europium(II) telluride (P6_3/mmc); r2SCAN+rVV10; enthalpy of formation: -1.8 eV/atom; vs experiment: EuTe (Fm-3m): formation enthalpy = -389.9 kJ/mol
scandium tantalate (Pc); r²SCAN; enthalpy of formation: -3.5 eV/atom
LiNi2F5 (P-1); GGA-PBE; enthalpy of formation: -2.0 eV/atom
CsYZnSe3 (Cmcm); r²SCAN; bulk modulus B: 27 GPa
Cs3Na3Sb2 (P-4m2); r2SCAN+rVV10; crystallographic density Dx: 4.10 g/cm^3; formation energy with respect to competing phases: 54 meV/atom; energy of cohesion: 1.93 eV/atom
NaPF6 (R3); r²SCAN; average volume per atom: 12 A^3/atom; vs experiment: NaPF6 (Fm-3m): volume = 13.79 Å³/atom (diffraction)
Mn3Pd2F10 (Pnnm); r2SCAN+U fit to orders, Monte Carlo; antiferromagnetic ordering temperature T_N by total-energy mapping: 209 K
LaAl2Ge2 (P-3m1); r2SCAN+rVV10; average volume per atom: 22 A^3/atom; vs experiment: volume = 22.43 Å³/atom (diffraction)
Al2Ta6O11 (P-3m1); r²SCAN; elastic shear modulus: 108 GPa; Young's modulus: 279 GPa
NaCu4S3 (R-3m); r²SCAN; enthalpy of formation: -0.5 eV/atom
NbMnPt2Sn2 (I-42d); GGA-PBE; crystallographic density Dx: 10.44 g/cm^3; formation energy with respect to competing phases: 33 meV/atom; energy of cohesion: 5.13 eV/atom; density of states at the Fermi level: 0.32 per eV per atom
Sc2V3C5 (C2/m); GGA-PBE; magnetic moment per atom: 0.0 μ_B/atom
Cs15Mn2O3 (P-6); r²SCAN; max. atomic moment: 3.49 μB; spontaneous magnetization: 0.00 T; absolute spin polarisation at the Fermi level: 0.0 %; ferromagnetic stabilization energy relative to the lowest competing magnetic order: -40 meV per magnetic atom
CsTaWO6 (Ima2); r²SCAN; crystallographic density Dx: 7.00 g/cm^3; energy of cohesion: 6.47 eV/atom
NaAg(NO2)2 (Fdd2), gap: HSE06, wavelength: 589, thickness: 500; r2SCAN with independent particles and HSE06's gap, at 589 nm; n at 589 nm (for ħω < direct Eg): 1.76; refractive-index anisotropy Δn at 589 nm (when below the direct energy gap): 0.445
EuRhGe (I41md); r²SCAN; magnetic moment per atom: 0.0 μ_B/atom
cadmium metaphosphate (I-42m); GGA-PBE; average volume per atom: 22 A^3/atom; vs experiment: CdP2O6 (C2/c): volume = 13.41 Å³/atom (296 K, diffraction)
Sr2InRuO6 (P2_1/c); r²SCAN; theoretical smallest direct gap: 1.35 eV
Ni2AlSi (I4/mmm); GGA-PBE; enthalpy of formation: -0.5 eV/atom
Nd2Os3Si3 (P4/nmm), nonmagnetic calculation; r²SCAN; crystallographic density Dx: 10.49 g/cm^3; density of states at the Fermi level: 0.622 per eV per atom
CrOF (Pmn2_1); HSE; theoretical smallest direct gap: 3.91 eV
EuIn (Pm-3m); r²SCAN; bulk modulus B: 37 GPa
silver metavanadate (C2/c); HSE; theoretical smallest direct gap: 1.90 eV
NiBe3 (Fm-3m); r²SCAN; crystallographic density Dx: 4.26 g/cm^3; formation energy with respect to competing phases: 36 meV/atom; energy of cohesion: 4.28 eV/atom; density of states at the Fermi level: 0.29 per eV per atom
RbTlBi2O4 (C2); HSE; theoretical band gap: 3.2 eV
HeCoF3 (I41/a); r2SCAN+U; magnetic moment per atom: 0.0 μ_B/atom
CePtSi2 (P4/nmm); r²SCAN; crystallographic density Dx: 8.06 g/cm^3; formation energy with respect to competing phases: 393 meV/atom; energy of cohesion: 5.42 eV/atom; density of states at the Fermi level: 0.65 per eV per atom
RbKMgF4 (P-6); PBE0; magnetic moment per atom: 0.0 μ_B/atom
PaCo2Be2 (I4/mmm); r²SCAN; average volume per atom: 12 A^3/atom
low-temperature Na2Ti3Cl8; r²SCAN; enthalpy of formation: -1.9 eV/atom
K2BaSiS4 (I-42m); HSEsol; enthalpy of formation: -1.5 eV/atom
HfTa4VO3 (Pmn2_1); GGA-PBE; enthalpy of formation: -1.5 eV/atom